Calculated properties

Calculations on C38H22 (P21/c) with MS1 (remark: doubtful: the k-points may have missed a band edge, or a crossing of bands) yield an effective mass of electrons of 3.40 m₀.
With PET-OMat-S (machine-learned potential), we obtain for Hg6S5Se (P31m) a B_0 of 47 GPa.
Calculations on rock-salt neptunium monosulfide (biaxially strained by +1.6% in the (001) plane) with HSE12s (remark: doubtful: the cells may be in different spin or electronic states, so their differences needn't come from the stated change) yield an atomic volume of 22.3 Å3/atom.
Calculations on MnIr2Ge (Fm-3m, no. 225) with DFT-LDA yield a DOS near E_F (about ±0.2 eV) of 0.701 states/eV per atom, an avg. Fermi velocity v_F of 3.000 10⁵ m/s, a spin polarization near E_F of -1.05 % and a maximum site-projected spin moment of 3.551 μ_B.
With MACE-MPA-0 (machine-learned potential), we obtain for Pb5Se3Te2 (C2/m, no. 12) (P = 1.5 GPa) an atomic volume of 31.2 Å3/atom.
Calculations on Zr8Fe3Pt (C222, no. 21) (sheared by +3.6% between the [001] and [010] axes) with r2SCAN meta-GGA yield a DOS near E_F (about ±0.4 eV) of 0.967 states/eV per atom, a strain-induced change in total energy of 1.130 meV per atom and a shear stress of 0.513 GPa.
With PET-MAD-S 1.6 (machine-learned potential), we obtain for Cd8Ge (I4/mmm, no. 139) a B_0 of 57 GPa.
With r2SCAN meta-GGA, we obtain for Sr2AgHgBi2 (P3m1, no. 156) (biaxially strained by -1.5% in the (0001) plane) a DOS near E_F (about ±0.4 eV) of 0.215 states/eV per atom, a strain-induced change in total energy of 4.108 meV per atom and an average in-plane stress (tensile positive) of -1.423 GPa.
Calculations on SnSiCo6Ge4 (P6/mmm, no. 191) with r2SCAN meta-GGA (remark: doubtful) yield a DOS near E_F (about ±0.4 eV) of 0.432 states/eV per atom.
With DFT (PBEsol), we obtain for PtCoGeSi (P4mm, no. 99) a single-crystal elastic constant C13 of 162.6 GPa, a single-crystal elastic constant C33 of 303.6 GPa, a single-crystal elastic constant C44 of 93.59 GPa and an isotropic Poisson ratio (VRH) of 0.385.
Calculations on coesite (SiO2) (C2/c) (+1.6% biaxial strain in the (010) plane) with PET-MAD-S 1.6 (machine-learned potential) yield a strain-induced change in total energy of 4.221 meV per atom and an average in-plane stress (tensile positive) of 3.692 GPa.
Calculations on Ti2Cd3 (Fdd2) with PET-OMat-S (machine-learned potential) yield an enthalpy of formation of 0.15 eV atom⁻¹.
Calculations on Ba3FeSb2O6 (P-3m1) with DFT (PBEsol) yield a magnetic moment per atom of 0.35 μB/atom.
Calculations on Cu2ZnGeS4 (copper zinc germanium sulfide) (Aem2, no. 39) with DFT (PBEsol) yield an effective mass of electrons of 0.12 m₀.
With DFT (PBEsol), we obtain for BaZnO2 (barium zincate) (P3_121, no. 152) (biaxially strained by -2.4% in the (10-10) plane) an atomic volume of 16.1 Å3/atom. Experiment gives unstrained BaZnO2 (P3121) a volume of 17.00 Å³/atom (diffraction).
With rVV10, we obtain for OsO2F4 (P6_1, no. 169) (biaxially strained by +1.5% in the (0001) plane) an atomic volume of 13.8 Å3/atom.
With r2SCAN meta-GGA, we obtain for In5GaN2As4 (Cm, no. 8) (biaxially strained by -1% in the (010) plane) an atomic volume of 22.6 Å3/atom.
With DFT (PBEsol), we obtain for Cd2Hg4S3Se3 (P3m1, no. 156) a mass density of 6.976 g/cm³, a mean distance to the closest neighbouring atom of 2.566 Å, a cell length a of 4.242 Å, a unit-cell parameter c of 20.78 Å and a mean Hg-site bond distance (CN = 4) of 2.599 Å.
Calculations on Bi2S2Te (Immm, no. 71) with HSE06 hybrid DFT yield a calculated band-gap energy of 1.20 eV.
Calculations on MgZnO2 (Cm, no. 8) (biaxially strained by +0.8% in the (001) plane) with PET-OMat-S (machine-learned potential) yield an atomic volume of 12.4 Å3/atom.
With DFT (PBEsol), we obtain for NbVRu3Si2 (R3m) an atomic volume of 14.4 Å3/atom.
Calculations on Cs2LiYI6 (Fm-3m) with HSE06 hybrid DFT yield a cell length a of 12.03 Å, a mass density of 4.287 g/cm³ and a mean distance to the closest neighbouring atom of 3.254 Å.
With HSE06 hybrid DFT, we obtain for Ag2SiTe3 (Cc, no. 9) a calculated band-gap energy of 1.05 eV.
Calculations on Sr2Ca2PBiO (I4mm) with HSE06 hybrid DFT yield a calculated minimum direct energy gap of 1.565 eV.